Compound	Symmetry	System	Method	Remark	ω_max(Γ) [cm-1]	experimental value
HfSSe	No. 156	-1.2% biaxial strain parallel to (0001)	MACE-MPA-0+D3(BJ) (machine-learned potential)	without LO-TO splitting	316	-
MgCdZnS3	No. 156	-	MACE-MPA-0+D3(BJ) (machine-learned potential)	without LO-TO splitting	366	-
LuCeSn6	No. 123	-	SevenNet-0 (machine-learned potential)	without LO-TO splitting	80	-
CoNi3SiGe3	Pm	-	MACE-MPA-0 (machine-learned potential)	without LO-TO splitting	329	-
InAl2N3	No. 156	-	PET-OMat-S (machine-learned potential)	without LO-TO splitting	766	-
ordered Ga0.5Al0.5N	No. 156	uniaxial [0001] strain of -0.75%	PET-OMat-S (machine-learned potential)	without LO-TO splitting	695	-
1T-RhTe2	P-3m1	-2.4% biaxial strain in the (0001) plane	PBE	without LO-TO splitting	185	-
Al2AsN	No. 123	uniaxial [100] strain of -4.5%	PBE+D3(BJ)	without LO-TO splitting	471	-
Al3AsP2	P3m1	-	PBEsol	without LO-TO splitting	434	-
cubic zirconium carbide	-	-	r2SCAN	without LO-TO splitting	406	zone-centre TO phonon = 13 THz (zone-centre optical mode, TO and LO not distinguished)
PbBi2SnO6	No. 123	-	PET-OMat-S (machine-learned potential)	without LO-TO splitting	557	-
rhombohedral chromium(III) sulfide	No. 148	-	r2SCAN	without LO-TO splitting	364	highest zone-centre phonon = 363.5 cm⁻¹ (powder, Raman)